Calculated properties

crystal, symmetry, theory, result, lab value
RbNaAg2Se2, P-3m1, PET-OMAD-S (machine-learned potential), Hill shear modulus 16.69 GPa; VRH Young's modulus 42.80 GPa; single-crystal elastic constant C11 85.29 GPa; single-crystal elastic constant C12 38.23 GPa; single-crystal elastic constant C13 18.84 GPa; single-crystal elastic constant C33 28.29 GPa, -
In3AlS6, No. 146, MACE-MPA-0 (machine-learned potential), Hill shear modulus 25.69 GPa; VRH Young's modulus 69.41 GPa; single-crystal elastic constant C11 123.5 GPa; single-crystal elastic constant C12 69.77 GPa; single-crystal elastic constant C13 49.53 GPa; single-crystal elastic constant C33 117.5 GPa, -
CaZn2O3, No. 157, PET-OMAD-S (machine-learned potential), Hill shear modulus 27.39 GPa; VRH Young's modulus 76.08 GPa; single-crystal elastic constant C11 153.8 GPa; single-crystal elastic constant C12 100.8 GPa; single-crystal elastic constant C13 94.02 GPa; single-crystal elastic constant C33 144.2 GPa, -
Cd3Hg3Se5Te, P3m1, PET-MAD-S 1.6 (machine-learned potential), Hill shear modulus 13.25 GPa; VRH Young's modulus 36.23 GPa; single-crystal elastic constant C11 64.67 GPa; single-crystal elastic constant C12 38.52 GPa; single-crystal elastic constant C13 31.55 GPa; single-crystal elastic constant C33 75.69 GPa, -
Cd4SeS2Te, Cm, Stillinger-Weber (force field), Hill shear modulus 31.13 GPa; VRH Young's modulus 78.28 GPa; max. Γ phonon freq. (computed cell) 355.1 1/cm; Poisson's ratio νH in the Hill approximation 0.257; polycrystalline longitudinal elastic wave velocity vl 4.198 km s⁻¹; transverse sound velocity vt of the polycrystalline aggregate 2.400 km s⁻¹, -
Ti3VCN, No. 44, MACE-MPA-0 (machine-learned potential), Hill shear modulus 92.13 GPa; VRH Young's modulus 235.3 GPa; Poisson's ratio νH in the Hill approximation 0.277; polycrystalline longitudinal elastic wave velocity vl 7.868 km s⁻¹; transverse sound velocity vt of the polycrystalline aggregate 4.368 km s⁻¹; Debye temperature from elastic wave velocities 621.8 K, -
Be2Zn2SeTe3, No. 8, PET-MAD-S 1.6 (machine-learned potential), Hill shear modulus 32.96 GPa; VRH Young's modulus 82.13 GPa; Poisson's ratio νH in the Hill approximation 0.246; polycrystalline longitudinal elastic wave velocity vl 4.303 km s⁻¹; transverse sound velocity vt of the polycrystalline aggregate 2.497 km s⁻¹; Debye temperature from elastic wave velocities 286.1 K, -
InAu2AsTe4, No. 1, DFT-r2SCAN, Hill shear modulus 7.93 GPa; VRH Young's modulus 20.73 GPa; Poisson's ratio νH in the Hill approximation 0.307; polycrystalline longitudinal elastic wave velocity vl 2.037 km s⁻¹; transverse sound velocity vt of the polycrystalline aggregate 1.076 km s⁻¹, -
Mg2Hg5Te7, No. 160, DFT-PBEsol, Hill shear modulus 13.14 GPa; VRH Young's modulus 35.53 GPa; single-crystal elastic constant C11 62.43 GPa; single-crystal elastic constant C12 32.11 GPa; single-crystal elastic constant C13 26.94 GPa; single-crystal elastic constant C33 64.02 GPa, -
Tl2BiAsTe4, No. 10, DFT-r2SCAN, Hill shear modulus 19.82 GPa; VRH Young's modulus 49.68 GPa; Poisson's ratio νH in the Hill approximation 0.253; polycrystalline longitudinal elastic wave velocity vl 2.834 km s⁻¹; transverse sound velocity vt of the polycrystalline aggregate 1.630 km s⁻¹; Debye temperature from elastic wave velocities 167.2 K, -
ScBS3, No. 167, PET-MAD-S 1.6 (machine-learned potential), Hill shear modulus 36.49 GPa; VRH Young's modulus 94.59 GPa; single-crystal elastic constant C11 148.3 GPa; single-crystal elastic constant C12 63.09 GPa; single-crystal elastic constant C13 50.41 GPa; single-crystal elastic constant C33 94.04 GPa, -
Ba2Zn4AlGaCd2, No. 38, PET-MAD-S 1.6 (machine-learned potential), Hill shear modulus 17.56 GPa; VRH Young's modulus 46.33 GPa; Poisson's ratio νH in the Hill approximation 0.319; polycrystalline longitudinal elastic wave velocity vl 3.313 km s⁻¹; transverse sound velocity vt of the polycrystalline aggregate 1.707 km s⁻¹; Debye temperature from elastic wave velocities 198.3 K, -
Cs3ClBr2, No. 164, PBEsol+SOC, Hill shear modulus 5.95 GPa; VRH Young's modulus 15.52 GPa; single-crystal elastic constant C11 20.82 GPa; single-crystal elastic constant C12 7.73 GPa; single-crystal elastic constant C13 11.07 GPa, -
SrAuO2, No. 12, DFT-PBEsol, Hill shear modulus 34.48 GPa; VRH Young's modulus 91.94 GPa; Poisson's ratio νH in the Hill approximation 0.333; polycrystalline longitudinal elastic wave velocity vl 4.040 km s⁻¹; transverse sound velocity vt of the polycrystalline aggregate 2.021 km s⁻¹, -
SrMgTl2, Fm-3m, DFT-PBEsol, Hill shear modulus 15.17 GPa; VRH Young's modulus 39.99 GPa; single-crystal elastic constant C11 62.94 GPa; single-crystal elastic constant C12 23.43 GPa; single-crystal elastic constant C44 12.70 GPa; Poisson's ratio νH in the Hill approximation 0.318, -
SrMgPdGe2, No. 119, PET-MAD-S 1.6 (machine-learned potential), Hill shear modulus 36.89 GPa; VRH Young's modulus 93.19 GPa; single-crystal elastic constant C11 102.2 GPa; single-crystal elastic constant C12 37.10 GPa; single-crystal elastic constant C13 49.69 GPa; single-crystal elastic constant C33 116.9 GPa, -
Al4ZrSiO10, Amm2, MACE-MPA-0+D3(BJ) (machine-learned potential), Hill shear modulus 79.54 GPa; VRH Young's modulus 209.5 GPa; max. Γ phonon freq. (computed cell) 920.4 1/cm; Poisson's ratio νH in the Hill approximation 0.317; polycrystalline longitudinal elastic wave velocity vl 8.736 km s⁻¹; transverse sound velocity vt of the polycrystalline aggregate 4.520 km s⁻¹, -
Co4CdInGe4, No. 12, PET-OMat-S (machine-learned potential), Hill shear modulus 31.93 GPa; VRH Young's modulus 87.64 GPa; max. Γ phonon freq. (computed cell) 305.7 1/cm; Poisson's ratio νH in the Hill approximation 0.373; polycrystalline longitudinal elastic wave velocity vl 4.412 km s⁻¹; transverse sound velocity vt of the polycrystalline aggregate 1.988 km s⁻¹, -
Rb3K2AgBiSb, No. 160, DFT-PBEsol, Hill shear modulus 6.83 GPa; VRH Young's modulus 17.77 GPa; max. Γ phonon freq. (computed cell) 177.1 1/cm; mixing energy relative to Rb3K2AgSb2 and Rb3K2AgBi2 in the R-3m structure 0.685 meV/atom; Poisson's ratio νH in the Hill approximation 0.302; polycrystalline longitudinal elastic wave velocity vl 2.419 km s⁻¹, -
HgZn2S2Te, P3m1, PET-OMat-S (machine-learned potential), Hill shear modulus 21.25 GPa; VRH Young's modulus 55.90 GPa; single-crystal elastic constant C11 82.17 GPa; single-crystal elastic constant C12 34.42 GPa; single-crystal elastic constant C13 31.51 GPa; single-crystal elastic constant C33 95.99 GPa, -
KTlSi, No. 187, PET-MAD-S 1.6 (machine-learned potential), Hill shear modulus 17.71 GPa; VRH Young's modulus 42.96 GPa; single-crystal elastic constant C11 72.61 GPa; single-crystal elastic constant C12 21.78 GPa; single-crystal elastic constant C13 4.67 GPa; single-crystal elastic constant C33 36.33 GPa, -
Mg6SnAl, No. 123, DFT-PBEsol, Hill shear modulus 22.98 GPa; VRH Young's modulus 59.09 GPa; single-crystal elastic constant C11 77.62 GPa; single-crystal elastic constant C12 26.79 GPa; single-crystal elastic constant C13 31.06 GPa; single-crystal elastic constant C33 81.37 GPa, -
InAl4PAs4, Cm, PET-OMAD-S (machine-learned potential), "Hill shear modulus 34.36 GPa; VRH Young's modulus 88.08 GPa; Poisson's ratio νH in the Hill approximation 0.282; hardness (Vickers, empirical estimate) 5.189 GPa; polycrystalline longitudinal elastic wave velocity vl 5.354 km s⁻¹; transverse sound velocity vt of the polycrystalline aggregate 2.952 km s⁻¹", -
yttrium orthoniobate, No. 65, MACE-MPA-0 (machine-learned potential), Hill shear modulus 68.54 GPa; VRH Young's modulus 180.1 GPa; Poisson's ratio νH in the Hill approximation 0.313; polycrystalline longitudinal elastic wave velocity vl 7.143 km s⁻¹; transverse sound velocity vt of the polycrystalline aggregate 3.724 km s⁻¹; Debye temperature from elastic wave velocities 517.6 K, -
Ge2TeSe, No. 6, DFT-PBEsol, Hill shear modulus 29.40 GPa; VRH Young's modulus 71.89 GPa; max. Γ phonon freq. (computed cell) 154.9 1/cm; mixing energy relative to GeTe and GeSe in the R3m structure 24.59 meV/atom; Poisson's ratio νH in the Hill approximation 0.223; polycrystalline longitudinal elastic wave velocity vl 3.714 km s⁻¹, -
RbAsS2, No. 9, DFT-PBEsol, Hill shear modulus 3.99 GPa; VRH Young's modulus 10.73 GPa; Poisson's ratio νH in the Hill approximation 0.345; polycrystalline longitudinal elastic wave velocity vl 2.385 km s⁻¹; transverse sound velocity vt of the polycrystalline aggregate 1.159 km s⁻¹, -
Ga4PAs3, No. 121, DFT-r2SCAN, Hill shear modulus 50.04 GPa; VRH Young's modulus 123.2 GPa; single-crystal elastic constant C11 123.5 GPa; single-crystal elastic constant C12 52.82 GPa; single-crystal elastic constant C13 52.88 GPa, -
Sr2ThS4, No. 65, DFT-PBEsol, Hill shear modulus 23.77 GPa; VRH Young's modulus 59.04 GPa; Poisson's ratio νH in the Hill approximation 0.242; polycrystalline longitudinal elastic wave velocity vl 4.079 km s⁻¹; transverse sound velocity vt of the polycrystalline aggregate 2.380 km s⁻¹, -
WVZrSnS8, No. 2, SevenNet-l3i5 (machine-learned potential), Hill shear modulus 17.08 GPa; VRH Young's modulus 43.38 GPa; Poisson's ratio νH in the Hill approximation 0.270; polycrystalline longitudinal elastic wave velocity vl 3.485 km s⁻¹; transverse sound velocity vt of the polycrystalline aggregate 1.956 km s⁻¹; Debye temperature from elastic wave velocities 232.2 K, -
V6AgNi, Pm-3, PET-OMat-S (machine-learned potential), Hill shear modulus 70.91 GPa; VRH Young's modulus 187.1 GPa; single-crystal elastic constant C11 318.8 GPa; single-crystal elastic constant C12 99.66 GPa; single-crystal elastic constant C44 52.61 GPa; Poisson's ratio νH in the Hill approximation 0.319, -
Ge, P42/mnm, DFT (LDA), "Hill shear modulus 35.99 GPa; VRH Young's modulus 90.18 GPa; energy difference ΔE relative to the diamond-type (A4) structure 108.8 meV/atom; Poisson's ratio νH in the Hill approximation 0.253; hardness (Vickers, empirical estimate) 5.434 GPa", "Ge (Fd-3m): shear modulus 55.3 GPa, Young's modulus 131.9 GPa (298 K), Poisson's ratio 0.28, microindentation hardness 7.644 GPa"
Y2AgHgGa4Al2, No. 21, PET-OMat-S (machine-learned potential), Hill shear modulus 33.45 GPa; VRH Young's modulus 87.38 GPa; max. Γ phonon freq. (computed cell) 283.0 1/cm; mixing energy relative to YAgGa2Al and YHgGa2Al in the I-4m2 structure -9.715 meV/atom; Poisson's ratio νH in the Hill approximation 0.306; polycrystalline longitudinal elastic wave velocity vl 4.184 km s⁻¹, -